First-principles data

MnFeGe in Pmmn, at 2 GPa by MACE-MPA-0 (machine-learned potential) => volume 13.2 Å³ per atom
ZrPt5Ag2 in I4/mmm by PBEsol => DOS within ~0.2 eV of E_F 0.625 states/eV per atom
Zr2Nb2Cr6CoNi in P2/m by r2SCAN => ⟨d⟩ from the Zr site to its 16 NNs 2.934 Å
CuNi5Zn2 in I4/mmm by PBEsol+DMFT => largest screened d-shell local moment in the paramagnetic phase 0.279 μ_B, maximum equal-time d-shell moment 0.999 μ_B, quasiparticle mass renormalization 1.883
1T-SnSe2 by rVV10 => incompressibility 35 GPa
Hf2FeCu in P4/mmm by PBEsol => formation energy from the elements -0.22 eV/atom
Sr4In2C in I41/amd by PBEsol => volume 30.9 Å³ per atom
LiH3NCl in P21 by HSE06+D3 => volume 11.6 Å³ per atom
CuInI4 in C2/m, at 2 GPa by r2SCAN+D3(BJ) => a-axis lattice constant 13.27 Å, b-axis lattice constant 4.069 Å, unit-cell edge length c 6.979 Å, ρ 6.143 g cm⁻³, mean nearest-neighbour (NN) spacing 2.831 Å, minimum distance from Cu to its nearest neighbors 2.825 Å
KAgC2N2 in R-3m, -3% uniaxial strain along [1-100] by PBEsol => mean transverse strain ε_trans 0.787 %
Ba2InO4 in I4/mmm by SCAN+rVV10 => formation energy from the elements -2.38 eV/atom
NaLi2Rh3Se6 in R-3, on the lattice of NaLi2Rh3S6 by TPSS => effective mass of electrons 0.47 m₀
C8H28F6N2O4V2 in P-1, at 1 GPa by r2SCAN+D3(BJ) => volume change -4.705 %
Pd4AuCuSn2 in Pmmm, -4.5% biaxial strain in the (001) plane, other dimensions held by r2SCAN => lowest zone-centre optic mode frequency (negative when imaginary) 68.58 cm-1
Pd5Ni4 in Immm, spins ferromagnetic by rMS-RPBEl => DOS within ~0.4 eV of E_F 0.900 states/eV per atom, near-E_F spin polarization -60.43 %, maximum site-projected spin moment 1.015 μ_B
LaCuO3 in Pm-3m by MS-PBEl => volume 11.5 Å³ per atom [expt.: LaCuO3 (P4/mmm): volume = 11.59 Å³/atom (diffraction)]